Calculated properties

In experiments on YAlO3 (Pnma), the electronic permittivity is 3.7 (orthorhombic distorted perovskite (Pbnm), single crystal, along c, 300 K, spectroscopic ellipsometry). When orthorhombic yttrium orthoaluminate is calculated with DFT-r2SCAN, the ion-clamped dielectric constant (r²SCAN) is 3.84.
We ran DFT-r2SCAN on Li2BeSbH in R3m and found that its ion-clamped dielectric constant (r²SCAN) is 7.17.
We ran DFT-r2SCAN on Sr2LaAlO5 in Ima2 and found that its ion-clamped dielectric constant (r²SCAN) is 3.71.
We ran DFT-r2SCAN on BaCeO3 in Imma and found that its ion-clamped dielectric constant (r²SCAN) is 4.92.
When NaCu2NbS4 in P-42m is calculated with DFT-r2SCAN, the ion-clamped dielectric constant (r²SCAN) is 4.81.
When Na2SbAsSe4 in C2 is calculated with DFT-r2SCAN, the ion-clamped dielectric constant (r²SCAN) is 9.25.
We ran DFT-r2SCAN on CsPO2S in P21/c and found that its ion-clamped dielectric constant (r²SCAN) is 2.84.
We ran DFT-r2SCAN on ThAg2As2 in P-3m1 and found that its ion-clamped dielectric constant (r²SCAN) is 15.36.
We ran DFT-r2SCAN on ZnP4 (zinc tetraphosphide) in P41212 and found that its ion-clamped dielectric constant (r²SCAN) is 13.10.
When MgGa2I4 in C2/m is calculated with DFT-r2SCAN, the ion-clamped dielectric constant (r²SCAN) is 5.89.
We ran DFT-r2SCAN on La3Zn2Sb3O14 in R-3m and found that its ion-clamped dielectric constant (r²SCAN) is 4.14.
When Tl8B2Se6BrCl in Cm is calculated with DFT-r2SCAN, the ion-clamped dielectric constant (r²SCAN) is 6.91.
When CsSrBiO3 in P63mc is calculated with DFT-r2SCAN, the ion-clamped dielectric constant (r²SCAN) is 3.66.
We ran DFT-r2SCAN on calcite-type ScBO3 in R-3c and found that its ion-clamped dielectric constant (r²SCAN) is 3.63.
When Li2CuAlAs2 in Ibam is calculated with DFT-r2SCAN, the ion-clamped dielectric constant (r²SCAN) is 9.88.
We ran DFT-r2SCAN on Cs2LaYS4 in R-3m and found that its ion-clamped dielectric constant (r²SCAN) is 4.49.
When Rb2Ag2SeS in Amm2 is calculated with DFT-r2SCAN, the ion-clamped dielectric constant (r²SCAN) is 4.26.
When RbAuS in Cmcm is calculated with DFT-r2SCAN, the ion-clamped dielectric constant (r²SCAN) is 4.30.
We ran DFT-r2SCAN on Cd3ZnGe4O12 in R-3 and found that its ion-clamped dielectric constant (r²SCAN) is 4.16.
We ran DFT-r2SCAN on CaZn(SCN)4 in I-4 and found that its ion-clamped dielectric constant (r²SCAN) is 3.13.
When SrCaSeS3 in C2 is calculated with DFT-r2SCAN, the ion-clamped dielectric constant (r²SCAN) is 5.71.
We ran DFT-r2SCAN on GeOsS in Pmn21 and found that its ion-clamped dielectric constant (r²SCAN) is 17.15.
When LiLuS2 in R-3m is calculated with DFT-r2SCAN, the ion-clamped dielectric constant (r²SCAN) is 5.41.
Experiment gives PbI2 (P-3m1) an electronic permittivity of 6.1 (in the basal plane, infrared reflectivity). We ran DFT-r2SCAN on PbI2 (lead iodide) in Fm-3m and found that its ion-clamped dielectric constant (r²SCAN) is 6.63.
We ran DFT-r2SCAN on LiSrBi in P4/nmm and found that its ion-clamped dielectric constant (r²SCAN) is 9.87.
When Na3Ga3S4 in C2/m is calculated with DFT-r2SCAN, the ion-clamped dielectric constant (r²SCAN) is 5.65.
When double perovskite Cs2NaBiBr6 is calculated with DFT-r2SCAN, the ion-clamped dielectric constant (r²SCAN) is 3.35.
When 2H-copper scandium oxide is calculated with DFT-r2SCAN, the ion-clamped dielectric constant (r²SCAN) is 5.50.
We ran DFT-r2SCAN on MoP2Se2 in P63/mmc and found that its ion-clamped dielectric constant (r²SCAN) is 11.60.
We ran DFT-r2SCAN on TlRa2NbO6 in Fm-3m and found that its ion-clamped dielectric constant (r²SCAN) is 5.19.
We ran DFT-r2SCAN on NaCaYSe3 in Imm2 and found that its ion-clamped dielectric constant (r²SCAN) is 5.54.
We ran DFT-r2SCAN on Li2CaSiO4 (lithium calcium silicate) in Cm and found that its ion-clamped dielectric constant (r²SCAN) is 2.84.